Calculated properties

HSE06@PBE predicts that rhombohedral ordered Zr1.5Hf1.5N4 [R-3m, No. 166] has a calculated minimum direct band gap of 2.044 eV.
PET-MAD-S 1.6 (machine-learned potential) gives tetragonal Al2InAsSb2 [I-4m2, No. 119] a Hill shear modulus of 27.29 GPa, a polycrystalline Young's modulus (Hill) of 69.78 GPa, an elastic modulus C11 of 94.22 GPa, an elastic modulus C12 of 23.68 GPa, an elastic modulus C13 of 40.05 GPa and an elastic modulus C33 of 76.67 GPa.
DFT-PBE predicts that wurtzite cadmium sulfide [P6_3mc, No. 186] has a calculated band gap E_g of 1.1 eV. As measured, it has a band gap of 2.4 eV (bulk).
CHGNet 0.3.0 (machine-learned potential) predicts that tetragonal AlCoLa2O6 [P4/mmm, No. 123] has an elastic modulus C44 of 81.64 GPa, a Poisson's ratio ν_H in the Hill approximation of 0.291, a speed of sound (longitudinal, polycrystalline) of 5.926 km s⁻¹, a transverse acoustic velocity v_T in polycrystalline form of 3.219 km s⁻¹ and a θ_D from elastic constants of 476.6 K.
DFT-PBEsol gives tetragonal Al3Ag3Ni2 [P4mm, No. 99] a density of states within about 0.2 eV of the Fermi energy of 0.369 states/eV per atom.
DFT-r2SCAN predicts that TiAg3 [Pm-3m] (remark: doubtful: it includes the strain energy of another functional's geometry) has a formation energy per atom of 0.2 eV per atom.
PET-OMat-S (machine-learned potential) predicts that trigonal ordered Si0.5Ge0.5 [P3m1, No. 156] has an average volume per atom of 22 A^3/atom.
PBE+D3(BJ) predicts that VWS3Se [P3m1] (on the lattice of TaWS3Se) has a density of states within about 0.2 eV of the Fermi energy of 0.235 states/eV per atom, a spin polarization around the Fermi energy of -45.98 % and a highest spin moment of any atom of 0.708 μB.
mBJ gives Al4P3As [I-42m] an effective mass of electrons of 0.35 m_e.
MS2 predicts that rhombohedral Zr2Hf2C3N [R-3m, No. 166] has a density of states within about 0.2 eV of the Fermi energy of 0.146 states/eV per atom.
DFT-PBEsol predicts that Ga3AlO6 [Cm] has an average volume per atom of 10 A^3/atom.
LAK gives monoclinic lead sesquioxide (Pb2O3) [P2_1/c, No. 14] a formation energy per atom of -1.3 eV per atom. In experiments on it, the formation enthalpy is -491.7 kJ/mol (298 K).
DFT-PBEsol gives rhombohedral ordered InP0.5Sb0.5 [R3m, No. 160] ((11-20) in-plane biaxial strain of +1.6%) a lattice strain perpendicular to the (11-20) planes of -1.143 %.
r2SCAN+rVV10 predicts that tetragonal NbTiPb2O6 [P4/mmm, No. 123] (pressure: 10 GPa) has a density of states within about 0.2 eV of the Fermi energy of 0.215 states/eV per atom.
PET-MAD-S 1.6 (machine-learned potential) predicts that rhombohedral ordered Ge0.25Si0.75 [R3m, No. 160] ((0001) in-plane biaxial strain of +4.5%) has an energy relative to the unstrained structure of 45.87 meV atom⁻¹ and a mean biaxial stress (tension positive) of 7.413 GPa.
revTPSS predicts that cubic MoNb [Pm-3m, No. 221] has an average volume per atom of 16 A^3/atom.
DFT-PBEsol gives hexagonal SnTa3 [P6_3/mmc, No. 194] a density of states within about 0.2 eV of the Fermi energy of 1.071 states/eV per atom.
DFT-PBEsol gives cubic lead titanate a Poisson's ratio ν_H in the Hill approximation of 0.278, a speed of sound (longitudinal, polycrystalline) of 6.208 km s⁻¹, a transverse acoustic velocity v_T in polycrystalline form of 3.440 km s⁻¹ and a θ_D from elastic constants of 497.5 K. Measurements on PbTiO3 (phase not stated) find a Poisson's ratio of 0.2 (approximate, ceramic with PbTiO3 main phase). Measurements on PbTiO3 (P4mm) find a Debye temperature of 337 K (polycrystal, calorimetric, specific heat).
rSCAN gives CuAu-ordered Ga0.5Al0.5N [P-4m2, No. 115] (remark: doubtful: it includes the strain energy of another functional's geometry) an energy relative to the Cm phase of 9.70 meV atom⁻¹.
revTPSS gives monoclinic V2TaN3 [Cm, No. 8] a density of states within about 0.2 eV of the Fermi energy of 0.110 states/eV per atom.
GW (G0W0@PBE) gives AlTaO4 [P-4m2] (at 16 GPa) a calculated band gap E_g of 4.8 eV.
DFT-PBEsol gives MgZnO2 [Cm] (-0.5% biaxial strain in the (010) plane) an energy relative to the unstrained structure of 0.343 meV atom⁻¹ and a mean biaxial stress (tension positive) of -0.831 GPa.
PET-OMat-S (machine-learned potential) gives cubic GaMn3 [Pm-3n, No. 223] an average volume per atom of 12 A^3/atom.
DFT-PBEsol gives monoclinic Al6Cu4IrRu [P2/m, No. 10] a calculated band gap E_g of 0.0 eV.